Computed values

crystal, symmetry, case, method, remark, result, experiment
ordered Al1.5Ga0.5O3, Cm, "zinc-for-aluminum substitution (site 1 of 3), 1/9 substitution", r²SCAN, -, calculated maximum gap around the Fermi energy 4.455 eV; calculated energy gap between occupied and unoccupied states 0.000 eV, "Al1.5Ga0.5O3 (alloy, R-3c): band gap = 7.88 eV (film, XPS energy-loss onset)"
IrCoGeSi, P21, "(100) slab, thickness t = 4.6 Å", PBEsol, -, density of electronic states g(E) within roughly 0.2 eV on either side of the Fermi level 0.628 states/eV per atom, -
Bi2InGaO6, R3, -, HSE06@PBE, -, calculated electronic band gap 2.78 eV, -
TaNbO5, Pmn21, "(100) slab, thickness t = 7.7 Å", PBE, -, calculated smallest direct gap 2.828 eV, -
HfPtS2Se2, Pm, "sheet, 1 layer", optB88-vdW, -, calculated electronic band gap 0.60 eV, -
Ag, -, "(11-20) slab, ~7 Å thick, outermost Ag replaced by Au", PBE, doubtful, WF 4.86 eV, -
sulvanite Cu3NbSe4, -, -, r2SCAN+D3(BJ)-ATM, -, average electronic part of the relative permittivity 7.149; polarization-averaged long-wavelength refractive index 2.674; birefringence Δn (ne − no) 0.000, -
vacancy-ordered double perovskite Rb2SnBr6, -, "(111) slab, thickness t = 18.4 Å", r²SCAN, -, γ_surf 0.08 J/m^2, -
ordered Si0.5Ge2.5C2, Cm, -, PBEsol, doubtful: it includes the strain energy of another functional's geometry, "E_mix (ref. Si3C2 and Ge3C2, both Cm) 55.80 meV/atom", -
Hf2TiSe6, C2/m, "atomically thin sheet, number of layers: 2", PBE+D3(BJ), -, cleavage energy Ecl 0.48 J/m^2, -
ZnS, -, "(10-10) slab, ~13 Å thick, outermost S replaced by O", PBE, -, valence band maximum below the vacuum level 5.58 eV, -
cubic AlN, F-43m, "(110) slab, thickness t = 6.2 Å", PBE, doubtful: it includes the strain energy of another functional's geometry, γ_surf 2.26 J/m^2, -
Ru2CoSn, Fm-3m, "silver-for-ruthenium substitution, 1/16 substitution", PBE, -, cell length a 6.214 Å; average bond length at the dopant site (8 nearest neighbors) 2.744 Å; lattice volume change on a per-atom basis 0.781 %, -
Ti5SnN6, C2/m, "neutral tin antisite on the titanium site (site 2 of 3), supercell of 24 atoms", r²SCAN, -, density of electronic states g(E) within roughly 0.4 eV on either side of the Fermi level 0.431 states/eV per atom, -
ordered Ba0.75Sr0.25S, Pm-3m, -, HSE06, -, calculated electronic band gap 3.13 eV, -
Ta3NbC3, R3m, "tin-for-tantalum substitution (site 1 of 3), 16.7% Sn-doped", PBE, "doubtful: the average over energy may be far from the value at the Fermi level itself, and can even change the other way", density of electronic states g(E) within roughly 0.4 eV on either side of the Fermi level 0.366 states/eV per atom, -
TaMoS4, C2/m, -, r2SCAN+D3(BJ), -, cell length a 25.00 Å; lattice parameter b 3.256 Å; length of lattice vector c 5.650 Å; crystal density 6.003 g/cm3; mean nearest-neighbour (NN) spacing 2.422 Å; angle between the a and c axes of the conventional cell 103.0 degrees, -
AlB2P2As, Imm2, "(010) slab, thickness t = 5.2 Å", PET-OMat-S+D3(BJ) (machine-learned potential), -, γ_surf 1.38 J/m^2, -
4H-SnS2, -, "atomically thin sheet, number of layers: 3", PBEsol+D3(BJ), -, cleavage energy Ecl 0.62 J/m^2, -
Hf3C2N, C2/m, "(100) slab, thickness t = 20.5 Å", PBEsol, -, WF 3.12 eV, -
perovskite CaZrS3, Pnma, -, PBE, -, volume per atom 22.4 Å³/atom, -
Hg3ZnSe2TeS, Pm, -, HSE03, doubtful: it includes the strain energy of another functional's geometry, "E_mix (ref. Hg3ZnSe2Te2 and Hg3ZnSe2S2, both Pm) 18.02 meV/atom", -
awaruite (Ni3Fe), -, "(111) slab, thickness t = 10.2 Å", WC, doubtful: it includes the strain energy of another functional's geometry, γ_surf 2.35 J/m^2, -
tetragonal BaSnF4, -, "bismuth-for-tin substitution, 1/4 substitution", PBE+D3, doubtful, total spin magnetic moment of the cell 0.333 μ_B; maximum local spin moment 0.265 μ_B, -
Al4BAs5, Cm, "neutral As vacancy (site 2 of 5), 30-atom cell", PBE, -, calculated maximum gap around the Fermi energy 0.212 eV; calculated energy gap between occupied and unoccupied states 0.000 eV, -
Sr2CrO4Cl, Pbcm, "neutral carbon in an interstitial position, 32-atom cell, μi = μi(pure element)", r²SCAN, doubtful, formation enthalpy 3.84 eV, -
Ga3PAs2, I-4m2, "(100) slab, thickness t = 7.9 Å", r2SCAN+D3(BJ), doubtful: it includes the strain energy of another functional's geometry, γ_surf 0.92 J/m^2, -
ordered PbHf0.25Zr0.75S3, Pm, -, WC, -, average electron effective mass 0.69 mₑ, -
TiTaO4, Cmmm, -, LAK, -, magnetization M 0.15 Bohr magnetons per atom, -
Ta, Im-3m, "(111) surface, 6.7 Å film", LDA, -, density of electronic states g(E) within roughly 0.2 eV on either side of the Fermi level 1.055 states/eV per atom, -
ZnCl2, P42/nmc, "atomically thin sheet, 1 ML", PBE+D3(BJ), -, electron affinity χ 3.42 eV, -
NaBiSe2, I41/amd, -, LDA, -, crystal density 6.458 g/cm3; mean nearest-neighbour (NN) spacing 2.898 Å; cell length a 5.807 Å; length of lattice vector c 11.89 Å; mean bond length at the Se site for 6-fold coordination 2.927 Å, "NaBiSe2 (NaCl type, disordered cations, Fm-3m): density = 6.4 g/cm³ (powder, pycnometer)"